Calculated properties

Crystal & Space group & System & Theory & Volume per atom [A^3/atom] & measured \\
\hline
trigonal Ga7AlN8 & P3m1, No. 156 & ε_biax = +2% in the (0001) plane & GFN1-xTB (tight binding) & 13.3 & - \\
monoclinic GeSiS2Se2 & C2, No. 5 & uniaxial strain ε = +0.5% along [001] & PET-OMat-S (machine-learned potential) & 26.8 & - \\
Nb2W2Mo & Cm & +3% biaxial strain in the (001) plane & PET-OMat-S (machine-learned potential) & 17.3 & - \\
face-centered cubic Ag & - & at p = 5 GPa & MACE-MPA-0 (machine-learned potential) & 17.1 & Ag (Fm-3m) at ambient pressure: volume 17.06 Å³/atom (diffraction) \\
WNiSi4 & R-3m & at 2.5 GPa & PET-OMAD-S (machine-learned potential) & 14.2 & - \\
tetragonal Ti3VO8 & P-4m2, No. 115 & at p = 5 GPa & PBE & 11.1 & - \\
orthorhombic SnSi3O8 & Immm, No. 71 & - & r2SCAN & 8.9 & - \\
rhombohedral TiBiFe2O6 & R3, No. 146 & ε_biax = -3% in the (11-20) plane & CHGNet 0.3.0 (machine-learned potential) & 11.8 & - \\
orthorhombic HfZrNb2O8 & C222, No. 21 & - & SevenNet-l3i5 (machine-learned potential) & 14.1 & - \\
shandite-type Ni3Sn2S2 & R-3m & - & PBEsol & 15.8 & volume 16.19 Å³/atom (diffraction) \\
trigonal CoIr2 & P-3m1, No. 164 & ε_biax = +1% in the (0001) plane & PBEsol & 13.2 & - \\
quartz-type GeO2 & - & uniaxial strain ε = -1.5% along [1-100] & SevenNet-0 (machine-learned potential) & 14.2 & unstrained GeO2 (P3221): volume 13.53 Å³/atom (diffraction) \\
hexagonal CsMnI3 & P6_3/mmc, No. 194 & - & r2SCAN & 41.3 & volume 40.42 Å³/atom (diffraction) \\
rutile SnO2 & P42/mnm & -1.6% biaxial strain in the (001) plane & rigid-ion Morse (force field) & 11.7 & unstrained SnO2 (P42/mnm): volume 11.91 Å³/atom (diffraction) \\
WTeS6 & R-3 & - & PBE & 21.8 & - \\
tetragonal Ti6InAlC2 & P4/mmm, No. 123 & - & MACE-MPA-0 (machine-learned potential) & 14.7 & - \\